First-principles data

formula  space group  case  method  average volume per atom [Å³/atom]  expt.
In6As5N  P31m  +1.2% biaxial strain in the (0001) plane  GFN1-xTB (tight binding)  25.9  -
GaBNP  P-6m2  -  PET-OMAD-S+D3(BJ) (machine-learned potential)  14.1  -
intermetallic PtCuAl4  P4/mmm  -  EAM (force field)  17.4  -
intermetallic La3Pb  Pm-3m  -  r²SCAN+D3(BJ)  32.0  -
PbCdSSe  R3m  -  BLYP  31.5  -
Ge7Si3  R3m  +1% biaxial strain in the (11-20) plane  Tersoff (force field)  22.1  -
rock-salt lead telluride  -  at 0.5 GPa  RPBE  36.0  PbTe (Fm-3m) at ambient pressure: volume 29.18 Å³/atom (diffraction)
intermetallic La12Ni6Cd  Im-3  -  PBE  28.1  -